Calculated properties

Crystal  Symmetry  Functional  Remark  Result  expt.
LiBa4CaSi8B4O28  Cm, #8  PBE0  the magnetic order is undecided  largest atomic magnetic moment 0.52 Bohr magnetons; magnetic polarization J 0.02 T  -
CuMg2Nb2O8  C2/c  r²SCAN  -  largest atomic magnetic moment 0.70 Bohr magnetons; magnetic polarization J 0.00 T; energy of the lowest non-ferromagnetic order relative to the ferromagnetic state -4 meV per magnetic atom  -
Gd3BiO3  C2/m  r²SCAN  -  largest atomic magnetic moment 6.86 Bohr magnetons; magnetic polarization J 0.00 T; energy of the lowest non-ferromagnetic order relative to the ferromagnetic state -10 meV per magnetic atom  -
Nb3VSe6  P6_322, #182  r²SCAN  the magnetic order is undecided  largest atomic magnetic moment 1.97 Bohr magnetons; magnetic polarization J 0.12 T; modulus of the electron spin polarization P(E_F) 66 %; energy of the lowest non-ferromagnetic order relative to the ferromagnetic state 1 meV per magnetic atom  -
CuCr2O4  I41/amd  r²SCAN+U  -  largest atomic magnetic moment 2.42 Bohr magnetons; magnetic polarization J 0.82 T; energy of the lowest non-ferromagnetic order relative to the ferromagnetic state -90 meV per magnetic atom  ordered moment 2.61 μB (for Cr, the total of its ferrimagnetic and antiferromagnetic components, at 2 K, by neutron diffraction, on a powder), saturation moment per atom 0.071 μB (tetragonal spinel (c/a < 1), approximate)
KFeSiO4  P31c  HSE06  -  largest atomic magnetic moment 3.83 Bohr magnetons; magnetic polarization J 0.00 T; energy of the lowest non-ferromagnetic order relative to the ferromagnetic state -8 meV per magnetic atom  -
Pb8Sn7TaTe16  Cm, #8  r²SCAN+rVV10  -  largest atomic magnetic moment 1.64 Bohr magnetons; magnetic polarization J 0.03 T; modulus of the electron spin polarization P(E_F) 68 %; energy of the lowest non-ferromagnetic order relative to the ferromagnetic state 6 meV per magnetic atom  -
CaNi3Sb2  C2/m, #12  r²SCAN  the magnetic order is undecided  largest atomic magnetic moment 0.39 Bohr magnetons; magnetic polarization J 0.00 T; modulus of the electron spin polarization P(E_F) 0.00 %; energy of the lowest non-ferromagnetic order relative to the ferromagnetic state -2 meV per magnetic atom  -
ZrMnGe  Pnma, #62  r²SCAN  -  largest atomic magnetic moment 3.46 Bohr magnetons; magnetic polarization J 0.00 T; modulus of the electron spin polarization P(E_F) 0.00 %; energy of the lowest non-ferromagnetic order relative to the ferromagnetic state -47 meV per magnetic atom  -
La2CoMn6Rh7O24  R-3, #148  HSE06  -  largest atomic magnetic moment 3.32 Bohr magnetons; magnetic polarization J 0.00 T; energy of the lowest non-ferromagnetic order relative to the ferromagnetic state -12 meV per magnetic atom  -
Mn16Rh15HgSi16  Cm, #8  r²SCAN  -  largest atomic magnetic moment 3.82 Bohr magnetons; magnetic polarization J 1.05 T; modulus of the electron spin polarization P(E_F) 32 %; energy of the lowest non-ferromagnetic order relative to the ferromagnetic state 15 meV per magnetic atom  -
Li8NbO6  P-1, #2  r²SCAN+rVV10  -  largest atomic magnetic moment 0.45 Bohr magnetons; magnetic polarization J 0.00 T; energy of the lowest non-ferromagnetic order relative to the ferromagnetic state -5 meV per magnetic atom  -